PBEsol gives delta-MoN (P63mc) (under uniaxial strain of +1.5% in the [0001] direction) an atomic volume of 9.9 Å3/atom. Measurements on unstrained MoN (P63mc) find a volume of 10.01 Å³/atom (diffraction). GFN1-xTB (tight binding) predicts that C1 Ge3 Si4 (P-43m) (under uniaxial strain of -1.5% in the [111] direction) has an atomic volume of 19.3 Å3/atom. LDA gives Ca2SnSb (Amm2) (+2.4% biaxial strain in the (010) plane) an atomic volume of 28.9 Å3/atom. MACE-MPA-0 (machine-learned potential) gives O3 Pb1 Zr1 (P4mm) ((001) in-plane biaxial strain of +0.75%) an atomic volume of 15.3 Å3/atom. In the lab, unstrained O3 Pb1 Zr1 (Pbam) shows a volume of 14.27 Å³/atom (100 K, diffraction). PET-OMat-S (machine-learned potential) predicts that Ti3AlN (Pm-3m) has an atomic volume of 14.1 Å3/atom. PBEsol gives Fe1 Mn1 Ni1 Pt1 (P4mm) ((110) in-plane biaxial strain of -0.8%) an atomic volume of 12.5 Å3/atom. PBEsol gives Bi1 In2 O6 Y1 (P-3m1) ((0001) in-plane biaxial strain of +4.5%) an atomic volume of 15.1 Å3/atom. r²SCAN predicts that α-MoB2 (P6/mmm) (-2% biaxial strain in the (0001) plane) has an atomic volume of 8.6 Å3/atom. Experimentally, unstrained MoB2 (P6/mmm) has a volume of 8.27 Å³/atom (diffraction).